Computed values

r2SCAN run on hexagonal MgO (magnesia) (P6_3mc) finished: density = 2.817 g/cm³, average nearest-neighbor distance = 1.974 angstrom, a-axis length = 3.234 angstrom, average of the 4 shortest interatomic distances from the Mg site = 1.976 angstrom; vs observed: MgO (periclase, Fm-3m): density 3.5 g/cm³
r2SCAN run on trigonal CGe8Si3 (P3m1) finished: density = 4.644 g/cm³, average nearest-neighbor distance = 2.311 angstrom, a-axis length = 3.831 angstrom, c lattice constant = 19.05 angstrom, average of the 4 shortest interatomic distances from the C site = 2.209 angstrom
PBEsol run on tetragonal Zn2CuTi3 (P4mm) finished: density = 6.398 g/cm³, average nearest-neighbor distance = 2.671 angstrom, a-axis length = 2.800 angstrom, c lattice constant = 11.19 angstrom, average of the 14 shortest interatomic distances from the Cu site = 2.798 angstrom
r2SCAN run on Mg4S2SeTe (P4mm) finished: density = 3.658 g/cm³, average nearest-neighbor distance = 2.570 angstrom, a-axis length = 3.872 angstrom, c lattice constant = 11.14 angstrom, average of the 6 shortest interatomic distances from the Mg site = 2.760 angstrom
r2SCAN run on orthorhombic VZr3CN (Imm2) finished: density = 6.281 g/cm³, average nearest-neighbor distance = 2.149 angstrom, a-axis length = 4.250 angstrom, unit-cell parameter b = 4.649 angstrom, c lattice constant = 9.382 angstrom, average of the 3 shortest interatomic distances from the Zr site = 2.248 angstrom
HSE06 run on Ce2N2Te (P-3m1) finished: density = 7.296 g/cm³, average nearest-neighbor distance = 2.424 angstrom, a-axis length = 3.950 angstrom, c lattice constant = 7.341 angstrom, average of the 12 shortest interatomic distances from the Te site = 3.433 angstrom
r2SCAN run on orthorhombic SrBaCs2AsSb (Pmm2) finished: density = 4.022 g/cm³, average nearest-neighbor distance = 3.426 angstrom, mean Sr–neighbor distance (4 nearest neighbors) = 3.316 angstrom, mean Ba–neighbor distance (4 nearest neighbors) = 3.318 angstrom
r2SCAN run on tetragonal AgK2NaO2 (I4/mmm) finished: density = 3.151 g/cm³, average nearest-neighbor distance = 2.284 angstrom, a-axis length = 5.526 angstrom, c lattice constant = 8.322 angstrom, average of the 2 shortest interatomic distances from the Na site = 2.154 angstrom
r2SCAN run on triclinic MgCaLi2Br4Cl2 (P1) finished: density = 3.143 g/cm³, average nearest-neighbor distance = 2.555 angstrom, a-axis length = 6.695 angstrom, unit-cell parameter b = 6.802 angstrom, c lattice constant = 7.329 angstrom, mean Cl–neighbor distance (4 nearest neighbors) = 2.702 angstrom
PBEsol run on orthorhombic AgLa (Cmcm) finished: density = 7.529 g/cm³, average nearest-neighbor distance = 3.055 angstrom, a-axis length = 3.932 angstrom, unit-cell parameter b = 11.44 angstrom, c lattice constant = 4.839 angstrom, average of the 7 shortest interatomic distances from the La site = 3.207 angstrom
r2SCAN run on triclinic AlInZn3Se3S3 (P1) finished: density = 4.357 g/cm³, average nearest-neighbor distance = 2.359 angstrom, a-axis length = 6.794 angstrom, unit-cell parameter b = 6.829 angstrom, c lattice constant = 7.448 angstrom, mean Se–neighbor distance (3 nearest neighbors) = 2.457 angstrom
r2SCAN+D3(BJ) run on ReMo3Se8 (P-6m2) finished: density = 7.494 g/cm³, average nearest-neighbor distance = 2.521 angstrom, a-axis length = 3.312 angstrom, c lattice constant = 25.80 angstrom, average of the 6 shortest interatomic distances from the Re site = 2.502 angstrom
r2SCAN+D3(BJ) run on tetragonal Hg2BrI (P4_2cm) finished: density = 7.679 g/cm³, average nearest-neighbor distance = 2.911 angstrom, a-axis length = 4.228 angstrom, c lattice constant = 14.71 angstrom, average of the 2 shortest interatomic distances from the Hg site = 2.915 angstrom
r2SCAN run on titania(B) finished: density = 3.699 g/cm³, average nearest-neighbor distance = 1.856 angstrom, a-axis length = 12.21 angstrom, unit-cell parameter b = 3.744 angstrom, c lattice constant = 6.560 angstrom, β (conventional cell) = 107.0 °; vs observed: density 3.73 g/cm³ (TiO2(B), monoclinic), a = 12.179, b = 3.741, c = 6.525 Å (powder, diffraction, on the paper's own axes)
r2SCAN run on tetragonal Pd5Ge2Si3 (P4/mmm) finished: density = 8.454 g/cm³, average nearest-neighbor distance = 2.608 angstrom, a-axis length = 2.960 angstrom, c lattice constant = 17.08 angstrom, average distance from the Pd site to its first coordination shell = 2.873 angstrom
r2SCAN run on cubic InPd3 (Pm-3m) finished: density = 11.27 g/cm³, average nearest-neighbor distance = 2.828 angstrom, a-axis length = 3.999 angstrom, average of the 12 shortest interatomic distances from the Pd site = 2.828 angstrom
r2SCAN run on cubic La2SrO4 (Fd-3m) finished: density = 5.188 g/cm³, average nearest-neighbor distance = 2.450 angstrom, a-axis length = 10.32 angstrom, average of the 6 shortest interatomic distances from the La site = 2.444 angstrom
r2SCAN run on orthorhombic Mo5Al (Cmmm) finished: density = 9.062 g/cm³, average nearest-neighbor distance = 2.651 angstrom, a-axis length = 3.161 angstrom, unit-cell parameter b = 13.26 angstrom, c lattice constant = 4.432 angstrom, average of the 8 shortest interatomic distances from the Al site = 2.747 angstrom
r2SCAN run on triclinic BiHgRbBrCl5 (P1) finished: density = 3.950 g/cm³, average nearest-neighbor distance = 2.699 angstrom, a-axis length = 7.067 angstrom, unit-cell parameter b = 7.091 angstrom, c lattice constant = 7.200 angstrom, mean Br–neighbor distance (2 nearest neighbors) = 2.811 angstrom
PBEsol run on tetragonal InNdOSe2 (P4/nmm) finished: density = 6.815 g/cm³, average nearest-neighbor distance = 2.493 angstrom, a-axis length = 3.988 angstrom, c lattice constant = 13.27 angstrom, average of the 4 shortest interatomic distances from the Nd site = 2.309 angstrom
r2SCAN run on KNaLiVSe4 (I-4) finished: density = 3.293 g/cm³, average nearest-neighbor distance = 2.545 angstrom, a-axis length = 7.163 angstrom, c lattice constant = 8.567 angstrom, mean Na–neighbor distance (4 nearest neighbors) = 2.906 angstrom, mean Li–neighbor distance (4 nearest neighbors) = 2.600 angstrom
HSE06 run on zinc-blende SiGe, uniaxially strained by +2.4% along [001] finished: density = 3.865 g/cm³, average nearest-neighbor distance = 2.414 angstrom, smallest first-neighbour distance of germanium = 2.414 angstrom, maximum first-shell Ge–neighbour separation r_max = 2.414 angstrom, strain averaged over the two transverse directions = -0.595 %
HSE06 run on monoclinic Al2B4As5P (Cm) finished: density = 4.321 g/cm³, average nearest-neighbor distance = 2.103 angstrom, a-axis length = 18.88 angstrom, unit-cell parameter b = 3.534 angstrom, c lattice constant = 6.123 angstrom, β (conventional cell) = 108.9 °
r2SCAN run on monoclinic TiZrGeSi3 (C2) finished: density = 5.191 g/cm³, average nearest-neighbor distance = 2.614 angstrom, a-axis length = 5.005 angstrom, unit-cell parameter b = 8.591 angstrom, c lattice constant = 5.064 angstrom, β (conventional cell) = 119.6 °
r2SCAN run on MgZnLa4N4 (Cmmm) finished: density = 6.225 g/cm³, average nearest-neighbor distance = 2.233 angstrom, a-axis length = 5.330 angstrom, unit-cell parameter b = 13.16 angstrom, c lattice constant = 5.334 angstrom, mean Mg–neighbor distance (2 nearest neighbors) = 2.123 angstrom
r2SCAN run on monoclinic Th4N4Cl3F (Cm) finished: density = 6.872 g/cm³, average nearest-neighbor distance = 2.522 angstrom, a-axis length = 19.36 angstrom, unit-cell parameter b = 4.012 angstrom, c lattice constant = 6.946 angstrom, β (conventional cell) = 96.26 °
HSE06 run on rhombohedral SnZrFeLiO6 (R3) (remark: not the ground state) finished: density = 5.442 g/cm³, average nearest-neighbor distance = 2.020 angstrom, a-axis length = 5.291 angstrom, c lattice constant = 13.92 angstrom, mean Sn–neighbor distance (6 nearest neighbors) = 2.073 angstrom, mean Zr–neighbor distance (6 nearest neighbors) = 2.106 angstrom
PBEsol run on Na4SeS (Pmmn), 2 + 2 superlattice finished: density = 2.317 g/cm³, average nearest-neighbor distance = 2.832 angstrom, a-axis length = 4.689 angstrom, unit-cell parameter b = 6.629 angstrom, c lattice constant = 9.361 angstrom, mean S–neighbor distance (8 nearest neighbors) = 2.836 angstrom
r2SCAN run on trigonal WAlLuO6 (P312) finished: density = 7.790 g/cm³, average nearest-neighbor distance = 1.942 angstrom, a-axis length = 4.990 angstrom, c lattice constant = 4.763 angstrom, average of the 6 shortest interatomic distances from the Lu site = 2.246 angstrom
r2SCAN run on Ca2ZrTiO6 (C2/m) finished: density = 4.314 g/cm³, average nearest-neighbor distance = 2.047 angstrom, a-axis length = 9.538 angstrom, unit-cell parameter b = 5.586 angstrom, c lattice constant = 5.559 angstrom, β (conventional cell) = 125.0 °
r2SCAN run on cubic NiRuSc2 (Fm-3m) finished: density = 6.518 g/cm³, average nearest-neighbor distance = 2.744 angstrom, a-axis length = 6.337 angstrom, average of the 8 shortest interatomic distances from the Ni site = 2.744 angstrom
r2SCAN run on tetragonal Ga2Ca3Sr (P4mm) finished: density = 3.023 g/cm³, average nearest-neighbor distance = 3.179 angstrom, a-axis length = 3.762 angstrom, c lattice constant = 13.48 angstrom, average of the 8 shortest interatomic distances from the Ga site = 3.204 angstrom